DFT results

compound; space group; theory; cell volume per atom [Å3/atom]; measured
monoclinic La6Ru2Zn; C2/m; r²SCAN; 29; -
trigonal GdScCCl2; P3m1; r2SCAN+rVV10; 20; -
rhombohedral KAg2ScCl6; R3; r2SCAN+rVV10; 25; -
HfCuAl; P-62m; r²SCAN; 16; -
orthorhombic Ag2BiO3; Pnn2; r²SCAN; 15; volume = 15.10 Å³/atom (diffraction)
tetragonal BaSr2Ca6; P42/mnm; r²SCAN; 48; -
tetragonal Li2PuCl6; P42/mnm; r²SCAN; 24; -
trigonal NaAcRuH6; P3m1; r²SCAN; 11; -